Computed values

## Sr3LaPd4 (P4/mmm), Au substituting for Pd (8-fold site), 1 in 16
DFT-PBEsol results
density of states within about 0.4 eV of the Fermi level: 0.396 states/eV per atom

## MnAu3 (I4/mmm), (100) surface, 8.0 Å film
DFT-PBEsol results
surface energy: 1.40 J/m2

## HfPdIn₂ (No. 123), Ge_In defect, on 1 of 16 sublattice sites
WC results
density of states within about 0.4 eV of the Fermi level: 0.414 states/eV per atom

## In₃PAs₂ (No. 4), neutral Vac_In defect (site 2 of 3), 24-atom simulation cell
OFR2 results
computed widest gap near the Fermi level: 0.280 eV
computed gap between filled and empty levels: 0.000 eV
lab value: undoped In3PAs2 (alloy, F-43m): band gap = 0.7 eV (0 K, transmission edge and photoluminescence)

## RbKSb₂S₄ (1 0 0) (No. 5), slab thickness = 11.4 Å
HISS results
computed band gap: 2.72 eV

## AgCu4 (C2/m)
DFT-HSE06 results
computed band gap: 0.00 eV

## pyrite iridium oxide, P_O defect, on 1 of 16 sublattice sites
DFT (LDA) results
density of states within about 0.4 eV of the Fermi level: 0.593 states/eV per atom

## Fe₃CoNi₃ (112̄0) (No. 160), slab thickness = 4.9 Å
DFT-r2SCAN results
work function: 4.23 eV

## Mn4IrCoSi2 (P-4m2), Pt substituting for Ir, 1 in 4
DFT-PBEsol results
substitution energy: 0.43 eV

## CdHg₂S₃ (0 1 0) (No. 9), slab thickness = 12.4 Å
DFT-HSE06 results
ionization energy: 6.17 eV

## Ta₃WCr₈ (No. 156), vanadium on the chromium site (site 2 of 4), on 1 of 24 sublattice sites
HISS results
density of states within about 0.4 eV of the Fermi level: 0.522 states/eV per atom

## ramsdellite-type titanium dioxide, Cu_Ti defect, on 1 of 8 sublattice sites
DFT-HSE06 results
lattice constant a: 9.531 Å
lattice constant b: 2.937 Å
lattice constant c: 4.916 Å
mean distance from the doped site to its 6 nearest neighbours: 1.964 Å
change in volume per atom: 0.980 %

## Ni₃GeSi, (112̄0)-cut slab, thickness t ≈ 8 Å (ordered-cell indices), Ti substitution at the outermost Ge sites
DFT-HSE06 results
work function: 4.87 eV

## MgSnGe₂O₆ (No. 146)
vdW-DF2 results
remark: doubtful: this method may have relaxed the cell to another structure than the given one
computed band gap: 1.93 eV

## SrReO₃ (No. 12)
HSEsol+SOC results
mean electron effective mass: 1.79 m_e

## InPd₂SnBi (No. 12)
SOGGA results
formation energy: -0.38 eV/atom

## Pt₂Cu (0 0 1) (No. 139), slab thickness = 16.7 Å
MEAM (force field) results
surface energy: 2.08 J/m2

## RuOsSe₄ (No. 10), neutral Vac_Os defect, 24-atom supercell, elemental reference states
DFT-HSE06 results
remark: doubtful: it includes the strain energy of another functional's geometry
formation energy: 2.38 eV

## Sr3IrO6 (P21/c), neutral O vacancy (site 3 of 3), 40-atom cell
DFT-PBEsol results
remark: not the ground state
computed gap between filled and empty levels: 0.000 eV

## Pd₂Au₈Ag (No. 12)
PET-MAD-S 1.6 (machine-learned potential) results
volume: 17.2 Å³/atom

## Y166 (YMn₆Sn₆) (No. 191)
DFT-r2SCAN results
lattice constant a: 5.677 Å
lattice constant c: 9.181 Å
lab value: a = 5.54, c = 9.02 Å (HfFe6Ge6-type hexagonal, 300 K, x-ray diffraction)

## Cs₂HfBr₂Cl₃I (No. 42)
DSH results
computed band gap: 5.23 eV

## MnAl₅Cd (No. 40)
DFT-PBEsol results
volume: 15.9 Å³/atom

## RuFeIr₄ (No. 47), neutral Vac_Ir defect (next to 1 Fe, 7 Ir and 4 Ru), 36-atom supercell, elemental reference states
PET-OMat-S (machine-learned potential) results
formation energy: 2.27 eV